PBE predicts that a two-dimensional (2D) nanosheet of VSnS4 (uniaxially strained in-plane by +2%, normal to a shortest lattice vector, remaining dimensions unchanged) has a net spin moment of 0.12 Bohr magnetons per atom.
PBE+D3(BJ) predicts that Ti2VS2Se4 (P3m1) has a net spin moment of 0.11 Bohr magnetons per atom.
PBEsol predicts that NiCu9 (P-6m2) (uniaxially strained by +1% along [11-20]) has a net spin moment of 0.01 Bohr magnetons per atom.
PBE gives NiPd (P-3m1) (uniaxially strained by -2.25% along [1-100]) a net spin moment of 0.51 Bohr magnetons per atom.
PBEsol predicts that Co2NiAg (P3m1) (+0.5% uniaxial strain along [0001]) has a net spin moment of 0.96 Bohr magnetons per atom.
PBE predicts that HfVO4 (I41md) has a net spin moment of 0.17 Bohr magnetons per atom.
PBE gives Mg4MnO5 (I4/mmm) a net spin moment of 0.48 Bohr magnetons per atom.
revTPSS gives double perovskite La2CrFeO6 (R-3) (uniaxially strained by -1% along [0001]) (remark: not the ground state) a net spin moment of 0.79 Bohr magnetons per atom.
PBE+U gives CaFe2B2O6 (I4/mcm) a net spin moment of 0.00 Bohr magnetons per atom.
PBE predicts that La8MnGa3 (P63mc) has a net spin moment of 0.00 Bohr magnetons per atom.
PBE predicts that Zr3Mn3Sn2 (P-6m2) has a net spin moment of 1.19 Bohr magnetons per atom.
PBE predicts that L10 FePd has a net spin moment of 1.64 Bohr magnetons per atom. In experiments on Fe0.5Pd0.5 (alloy, Fm-3m), the saturation moment per atom is 1.604 μB.